Computed values

Calculations on Ag3La4Pd (#25) with r2SCAN meta-GGA yield a volume of 28.0 Å^3/atom.

With DFT-LDA, we obtain for C14 Mn2Zr (#194) (ferromagnetic) a volume of 13.4 Å^3/atom.

With AM05, we obtain for Ba2TiSnO6 (Fm-3m) (-1.5% biaxial strain in the (001) plane) a volume of 13.2 Å^3/atom.

Calculations on SSiU (#129) (+2.4% equibiaxial strain in (001)) with PET-OMat-S (machine-learned potential) yield a volume of 19.5 Å^3/atom. In the lab, unstrained SSiU (P4/nmm) shows a volume of 19.59 Å³/atom (diffraction).